Formula; Symmetry; Case; Theory; Remark; Result; expt.
GeSi2O6; C2; neutral Si vacancy, 36-atom supercell; HSE06@PBE; -; "computed widest gap near the Fermi level 2.869 eV; computed gap between filled and empty levels 1.579 eV; net spin moment of the cell 4 μB; largest spin moment on one atom 0.589 μB"; -
ordered Si0.5Ge0.25Sn0.25; P3m1; -; hybrid DFT (HSE06); -; "computed widest gap near the Fermi level 0.397 eV; computed gap between filled and empty levels 0.397 eV"; -
tetragonal WO3; P4/ncc; Ta replacing W, 1 of 8 replaced; AM05; doubtful; computed widest gap near the Fermi level 0.312 eV; undoped WO3 (γ, monoclinic I): band gap 2.6 eV (298 K)
brownmillerite In2Ba2O5; -; -; r²SCAN+D4; -; "computed widest gap near the Fermi level 1.475 eV; computed gap between filled and empty levels 1.475 eV"; optical gap 2.94 eV (at an unstated temperature, by diffuse reflectance spectroscopy, on a polycrystal)
rhombohedral alite (Ca3SiO5); -; Cl replacing O (site 6 of 9), 1 of 15 replaced; DFT (r2SCAN); -; "computed widest gap near the Fermi level 2.474 eV; computed gap between filled and empty levels 0.000 eV"; -
SnRb2Br3Cl3; Fmm2; neutral Cl interstitial, 36-atom supercell; hybrid DFT (HSE06); doubtful; computed widest gap near the Fermi level 1.621 eV; undoped SnRb2Br3Cl3 (alloy, Fm-3m): optical gap 3.14 eV (diffuse reflectance)
rutile-type MnF2; -; neutral Mn vacancy, 24-atom supercell; B3LYP; doubtful: the moment doesn't fit the electron count, so bands are partly filled on this k-mesh; "computed widest gap near the Fermi level 1.604 eV; computed gap between filled and empty levels 0.000 eV; net spin moment of the cell 3.753 μB; largest spin moment on one atom 4.610 μB"; undoped MnF2 (rutile, P42/mnm): band gap 9.0 eV
ZrBaO3; I4/mcm; La replacing Zr, 1 of 6 replaced; DFT (r2SCAN); -; "computed widest gap near the Fermi level 3.642 eV; computed gap between filled and empty levels 0.000 eV"; undoped ZrBaO3 (perovskite, Pm-3m): band gap 5.0 eV (powder, optical spectroscopy)
GaIn5N6; Pmm2; neutral N interstitial, 24-atom supercell; PBE0; doubtful: the moment doesn't fit the electron count, so bands are partly filled on this k-mesh; "computed widest gap near the Fermi level 0.218 eV; computed gap between filled and empty levels 0.000 eV; net spin moment of the cell 1.5 μB; largest spin moment on one atom 0.497 μB"; -
ZnCd4MgTe6; Cm; Sb replacing Cd (site 4 of 4), 1 of 12 replaced; hybrid DFT (HSE06); doubtful; computed widest gap near the Fermi level 0.963 eV; -
SnZnCdO4; Imma; neutral antisite Cd on the Sn sublattice, 28-atom supercell; hybrid DFT (HSE06); -; "computed widest gap near the Fermi level 1.228 eV; computed gap between filled and empty levels 0.000 eV; net spin moment of the cell 2 μB; largest spin moment on one atom 0.409 μB"; -
W3MoS8; Pmm2; neutral S-on-W antisite (site 2 of 3), 24-atom cell; hybrid DFT (HSE06); doubtful; computed widest gap near the Fermi level 0.587 eV; Mo0.25W0.75S2 (alloy, P63/mmc): optical gap 1.9 eV (1 layer, reflectance contrast at room temperature)
ordered Hf0.25Ti0.75O2; P2/m; N replacing O (site 1 of 4), doped with 12.5% nitrogen; MS2; -; "computed widest gap near the Fermi level 0.479 eV; computed gap between filled and empty levels 0.423 eV"; -
SnBr2; Pnma; -; HSE06@PBE; -; "computed widest gap near the Fermi level 3.086 eV; computed gap between filled and empty levels 3.086 eV"; band gap 3.4 eV (powder, 300 K, diffuse reflectance)
2H-WS2; P6_3/mmc; As replacing S, 1 of 16 replaced; rev-vdW-DF2; -; "computed widest gap near the Fermi level 0.746 eV; computed gap between filled and empty levels 0.000 eV"; undoped WS2 (layer-type, P63/mmc): band gap 1.35 eV
monoclinic BiSbO4; -; neutral antisite Bi on the Sb sublattice, 36-atom supercell; HSE06@PBE; -; "computed widest gap near the Fermi level 3.060 eV; computed gap between filled and empty levels 3.060 eV"; -
Lu2MgS4; I4_1/amd; Ag replacing Mg, 1 of 4 replaced; DFT (PBEsol); -; "computed widest gap near the Fermi level 1.602 eV; computed gap between filled and empty levels 0.000 eV"; -
2H-MoS2; -; I replacing S, doped with 6.25% iodine; TPSS; -; "computed widest gap near the Fermi level 0.417 eV; computed gap between filled and empty levels 0.000 eV"; -
MoZnBa2O6; Fm-3m; neutral Mo vacancy, 40-atom supercell; DFT (r2SCAN); -; "computed widest gap near the Fermi level 2.106 eV; computed gap between filled and empty levels 0.000 eV"; -
HfSrO3; Cmcm; N replacing O (site 3 of 3), doped with 4.17% nitrogen; revTPSS; -; "computed widest gap near the Fermi level 2.539 eV; computed gap between filled and empty levels 0.801 eV"; undoped HfSrO3 (cubic perovskite, Pm-3m): band gap 6.1 eV
xenotime YPO4; I4_1/amd; As replacing P, 1 of 6 replaced; DFT (PBEsol); -; "computed widest gap near the Fermi level 4.544 eV; computed gap between filled and empty levels 4.544 eV"; undoped YPO4 (I41/amd): optical gap 8.55 eV (powder, 7 K, exciton peak in VUV luminescence excitation spectrum)
HfSiC2; P1; B replacing C (site 6 of 8), 1 of 16 replaced; HSE03; -; "computed widest gap near the Fermi level 0.232 eV; computed gap between filled and empty levels 0.216 eV; net spin moment of the cell 1 μB; largest spin moment on one atom 0.230 μB"; -
AlFeLa2O6; R-3; neutral Al vacancy, 40-atom supercell; DFT-LDA; -; "computed widest gap near the Fermi level 0.370 eV; computed gap between filled and empty levels 0.218 eV"; -
FeSbO4; F222; neutral Fe interstitial, 36-atom supercell; DFT (r2SCAN); doubtful: the moment doesn't fit the electron count, so bands are partly filled on this k-mesh; "computed widest gap near the Fermi level 1.157 eV; computed gap between filled and empty levels 0.000 eV"; -